## TlSb(BO₃)₂ in No. 148
GGA-PBEsol results
magnetic moment: 0.0 μB/atom

## VO₂F (vanadium dioxyfluoride) in No. 1
HSE06 hybrid DFT results
calculated band gap: 3.2 eV

## NbOBr₃ (niobium oxytribromide) in No. 40
HSE06 hybrid DFT results
calculated band gap: 1.9 eV

## SrCu₂Sn₂ in No. 12
r2SCAN meta-GGA results
resistivity at 300 K of a square wire 8 nm wide in r2SCAN: 28.7 μΩ cm

## KMgBi in No. 129
r2SCAN+rVV10 results
formation energy: -0.6 eV/atom

## Ca₂HgAl in No. 123
r2SCAN meta-GGA results
width of the hyperbolic range of photon energy: 0.00 eV
chroma C*: 7
lightness L*: 79
redness a*: 7
yellowness b*: -1
least plasma energy over polarisations: 4.67 eV

## Li2AgPb in Fm-3m
GGA-PBE results
volume: 19 Å³/atom
observed: Li2AgPb (F-43m): volume = 18.61 Å³/atom (diffraction)

## BaSrNb₂O₆ in No. 123
r2SCAN meta-GGA results
energy above competing phases: 2 meV/atom

## Sn₃S₂Br₂ in No. 12
DD-RSH-CAM with spin-orbit coupling results
calculated band gap: 1.4 eV

## B2 RhZn
phonons alone in r2SCAN, at 300 K results
mean free path of electrons at 300 K in r2SCAN: 17.2 nm

## MgPdSn in F-43m
r2SCAN, from the elastic constants results
longitudinal sound speed of a polycrystal: 4.37 km/s
shear sound speed of a polycrystal: 2.12 km/s
Debye temperature from the elastic constants: 258 K

## Ra₂LaSbO₆ in No. 225
r2SCAN meta-GGA results
density: 8.05 g/cm³
cohesive energy: 5.46 eV/atom

## TaFeRu₂ in No. 225
GGA-PBEsol results
phonon-limited resistivity at 300 K along the best direction: 16.25 μΩ cm
mean spin polarisation of a current that phonons alone scatter: 29 %
size of the mean spin polarisation of a current that phonons alone scatter: 29 %
largest spin polarisation along any direction of a current that phonons alone scatter: 29 %

## InPS₄ in No. 82
optB86b-vdW results
volume: 24 Å³/atom
observed: volume = 23.87 Å³/atom (diffraction)

## Be₂GeO₄ in No. 2, temperature: 300, bands: hse06, carriers: electrons, doping: 19
perturbation theory (r2SCAN) results
electronic permittivity, as AMSET was given it: 3.0

## LiCaAlN₂ in No. 156
r2SCAN meta-GGA results
volume: 11 Å³/atom

## InBN in No. 29
r2SCAN+rVV10 results
volume: 17 Å³/atom

## Pd₂TiIn in No. 225
r2SCAN meta-GGA results
volume: 16 Å³/atom

## Th3P4-type Th₃Sb₄
r2SCAN meta-GGA results
calculated least direct gap: 0.48 eV

## ZnSe2O5 in Pbcn
r2SCAN with independent particles and HSE06's gap results
electronic permittivity by independent particles: 3.92
Abbe number: 27.8
spread of the onset of absorption between polarisations: 0.21 eV
absorption coefficient at 589 nm: 0.00 per μm

## Sr2BiTaO6 in Cmc21
r2SCAN meta-GGA results
electronic permittivity by r2SCAN: 3.54

## CsRb(N₃)₂ in No. 127
r2SCAN meta-GGA results
highest vibration at Γ, without the longitudinal shift: 2106 cm⁻¹
strongest Raman line between 120 and 400 cm⁻¹: 149 cm⁻¹
scattering efficiency of the strongest Raman line between 120 and 400 cm⁻¹: 500.8 10⁻⁹ per cm and steradian
scattering efficiency of all the Raman lines between 120 and 400 cm⁻¹, longitudinal ones aside: 502.3 10⁻⁹ per cm and steradian
share of the strongest Raman line between 120 and 400 cm⁻¹ in the spectrum's area: 36 %

## RbThTeF₃ in No. 156, wavelength: 1064
crystal optics for second-harmonic generation (r2SCAN's bands, shifted to HSE06's gap) results
walk-off of the best phase-matched direction at 1064 nm: 9.0 degrees
birefringence at 1064 nm: 0.267
shortest phase-matched harmonic: 400 nm

## WSi₂N₄ in No. 194
r2SCAN meta-GGA results
density: 6.71 g/cm³
energy above competing phases: -74 meV/atom
cohesive energy: 6.32 eV/atom

## SrGeSeS in No. 36
r2SCAN+rVV10 results
volume: 25 Å³/atom

## Th₃GeC in No. 221
r2SCAN meta-GGA results
density: 10.37 g/cm³
cohesive energy: 6.19 eV/atom
states at Fermi level: 0.806 per eV per atom

## SrCu₂As₂ in No. 129
r2SCAN, from the optical spectrum results
plasma energy of the free electrons: 4.59 eV

## K₄HgAs₂ in No. 166
r2SCAN+rVV10 results
calculated least direct gap: 1.14 eV

## Sr₃Nb₆Si₄O₂₆ in No. 157
r2SCAN meta-GGA results
formation energy: -3.1 eV/atom

## RhIr in P4/mmm
time-dependent r2SCAN results
main peak of electron energy loss by TDDFT: 33.9 eV

## TlPb2Nb3O10 in Pmc21
G0W0@r2SCAN results
calculated excess of the least direct gap over the band gap by G0W0, before the exciton: 0.58 eV

## Hg₂WO₄ (mercurous tungstate) in No. 15
r2SCAN+rVV10 results
formation energy: -1.5 eV/atom
observed: Hg2WO4 (phase not stated): formation enthalpy = -958 kJ/mol (298 K)